Compound & Symmetry & experimental value & Functional & Result \\
\hline
Cs2CaAg2(SCN)6·2H2O & #14 & volume 20.02 Å³/atom (293 K, diffraction) & r2SCAN+rVV10 & atomic volume 19.1 Å³/atom \\
nickel(II) arsenate & #2 & - & r2SCAN+U & electron band mass 0.42 m0 \\
Co3Ni7 & #38 & - & DFT (r2SCAN) & electronic density of states at the Fermi level N(EF) 0.84 per eV per atom \\
BaPd2InSn & #129 & - & DFT (r2SCAN) & electronic density of states at the Fermi level N(EF) 0.64 per eV per atom \\
IrSe2 & Pnma & volume 19.35 Å³/atom (diffraction) & DFT (r2SCAN) & atomic volume 19.8 Å³/atom \\
CaCu2S2 & P-3m1 & - & DFT (r2SCAN) & average net Bader charge per Ca atom 1.47 e; average net Bader charge per Cu atom 0.47 e; average net Bader charge per S atom -1.20 e \\
CsTlInCl3 & #12 & - & r2SCAN+rVV10 & average net Bader charge per Cs atom 0.86 e; average net Bader charge per Tl atom 0.67 e; average net Bader charge per In atom 0.72 e; average net Bader charge per Cl atom -0.75 e \\
SrPuI4 & C2/m & - & r2SCAN+rVV10 & total magnetic moment per atom 1.00 Bohr magnetons per atom \\
Nb4ZnGe & #124 & - & DFT (r2SCAN) & partial DOS of Nb 4d states at EF per eV and Nb atom 0.75; partial DOS of Zn 3d states at EF per eV and Zn atom 0.023; partial DOS of Ge 4s states at EF per eV and Ge atom 0.013; partial DOS of Ge 4p states at EF per eV and Ge atom 0.093 \\
Pd3In8Ga & #221 & - & DFT (r2SCAN) & atomic volume 22.3 Å³/atom \\
LaRu2Ga2B & P4/mmm & - & DFT (r2SCAN) & dNN(Ru–B) 2.10 angstrom; dNN(Ru–Ga) 2.57 angstrom; dNN(La–B) 2.81 angstrom \\
Sr5Mg2 & #15 & - & DFT (r2SCAN) & plasma energy 1.22 eV; √⟨v_F²⟩ 1.91 ×10⁵ m/s; ρλ 69.6 ×10⁻¹⁶ Ω m²; ωp,min 0.97 eV; max. plasma freq. 1.35 eV; ρ0λ along the best axis 58.0 ×10⁻¹⁶ Ω m² \\